{"formula": "CuCrTiO4", "sg": "P21/m", "xc": "r2SCAN+U", "largest atomic moment [μB]": 2.45, "magnetisation [T]": 0.00, "lead of parallel spins over the best other order [meV per magnetic atom]": -2}
{"formula": "Tl5Y3S12", "sg": "C2", "xc": "r²SCAN", "remark": "the magnetic order is undecided", "largest atomic moment [μB]": 0.18, "magnetisation [T]": 0.01, "lead of parallel spins over the best other order [meV per magnetic atom]": -17}
{"formula": "Mn3P", "sg": "Pm-3m", "xc": "r²SCAN", "largest atomic moment [μB]": 3.40, "magnetisation [T]": 0.53, "size of the spin polarisation at Fermi level [%]": 1, "lead of parallel spins over the best other order [meV per magnetic atom]": -73}
{"formula": "C14 TaMn2", "xc": "r²SCAN", "largest atomic moment [μB]": 2.76, "magnetisation [T]": 0.00, "size of the spin polarisation at Fermi level [%]": 0.00, "lead of parallel spins over the best other order [meV per magnetic atom]": -90}
{"formula": "YZn2MoO6", "sg": "P1", "xc": "r²SCAN", "remark": "the magnetic order is undecided", "largest atomic moment [μB]": 0.48, "magnetisation [T]": 0.00, "lead of parallel spins over the best other order [meV per magnetic atom]": -1}
{"formula": "La6NiAl4SiO18", "sg": "I4/mmm", "xc": "HSE06", "largest atomic moment [μB]": 1.70, "magnetisation [T]": 0.00, "lead of parallel spins over the best other order [meV per magnetic atom]": -5}
{"formula": "Sr3TaO5", "sg": "R3", "xc": "r²SCAN", "largest atomic moment [μB]": 0.15, "magnetisation [T]": 0.00, "lead of parallel spins over the best other order [meV per magnetic atom]": -3}
{"formula": "HoMnPS", "sg": "Pnma", "xc": "r2SCAN+rVV10", "remark": "4f moments left out", "largest atomic moment [μB]": 3.88, "magnetisation [T]": 0.00, "lead of parallel spins over the best other order [meV per magnetic atom]": -275}
{"formula": "RbBa3Ni2Ir2O12", "sg": "P-6m2", "xc": "r²SCAN", "remark": "the magnetic order is undecided", "largest atomic moment [μB]": 1.75, "magnetisation [T]": 0.30, "size of the spin polarisation at Fermi level [%]": 100, "lead of parallel spins over the best other order [meV per magnetic atom]": 0.0}
{"formula": "Y7Ge", "sg": "C2/m", "xc": "r²SCAN", "largest atomic moment [μB]": 0.34, "magnetisation [T]": 0.00, "size of the spin polarisation at Fermi level [%]": 0.00}
{"formula": "Ti4RuGe", "sg": "P1", "xc": "r²SCAN", "largest atomic moment [μB]": 0.93, "magnetisation [T]": 0.00, "size of the spin polarisation at Fermi level [%]": 0.00}
{"formula": "BiCoMn2O6", "sg": "P42/n", "xc": "r2SCAN+U+rVV10", "remark": "the magnetic order is undecided", "largest atomic moment [μB]": 3.28, "magnetisation [T]": 0.44, "size of the spin polarisation at Fermi level [%]": 98, "lead of parallel spins over the best other order [meV per magnetic atom]": -13}
{"formula": "Mn3SnN", "sg": "Cmcm", "xc": "r²SCAN", "largest atomic moment [μB]": 3.34, "magnetisation [T]": 0.00, "size of the spin polarisation at Fermi level [%]": 0.00, "lead of parallel spins over the best other order [meV per magnetic atom]": -192, "expt.": "Mn3SnN (Pm-3m): ordered moment 2.5 μB (powder, for Mn, 250 K, neutron diffraction); Mn3SnN (perovskite, Pm-3m): saturation moment per atom 0.396 μB (ferromagnetic, per Mn atom)"}
{"formula": "V2RuRhAs2", "sg": "P-4m2", "xc": "r²SCAN", "largest atomic moment [μB]": 0.68, "magnetisation [T]": 0.12, "size of the spin polarisation at Fermi level [%]": 100, "lead of parallel spins over the best other order [meV per magnetic atom]": 20}
{"formula": "Cs2RbFeBr5F", "sg": "Cm", "xc": "r2SCAN+U", "largest atomic moment [μB]": 3.76, "magnetisation [T]": 0.00, "lead of parallel spins over the best other order [meV per magnetic atom]": -2}
{"formula": "GeRu2O5", "sg": "P63/mmc", "xc": "r²SCAN", "remark": "the magnetic order is undecided", "largest atomic moment [μB]": 0.70, "magnetisation [T]": 0.26, "size of the spin polarisation at Fermi level [%]": 100, "lead of parallel spins over the best other order [meV per magnetic atom]": 0.0}